| Formula | Space group | System | Method | Volume [Å³ per atom] | experiment |
|---|---|---|---|---|---|
| ordered In0.5Ga0.5Al2NAs2 | Cm | - | DFT-r2SCAN | 19.4 | - |
| KYSSe | R3m | - | PBEsol+D3(BJ)+SOC | 25.4 | - |
| YbPdCu4 | F-43m | - | MACE-MPA-0 (machine-learned potential) | 14.6 | - |
| Ba3Lu2O7 | I4/mmm | -1% biaxial strain in the (110) plane | DFT-PBEsol | 16.1 | - |
| TiCo2Al3 | P4/mmm | - | DFT-HSE06 | 12.7 | - |
| RuCo2GeSi2 | P4mm | - | DFT-r2SCAN | 11.7 | - |
| ordered Ga0.5Al0.5N | P3m1 | -2.4% biaxial strain in the (10-10) plane | SevenNet-l3i5+D3(BJ) (machine-learned potential) | 10.6 | - |
| AgCNS | Pnnm | -0.75% biaxial strain in the (001) plane | r²SCAN+D3(BJ)+SOC | 19.3 | unstrained AgCNS (Pnnm): volume 20.16 Å³/atom (diffraction) |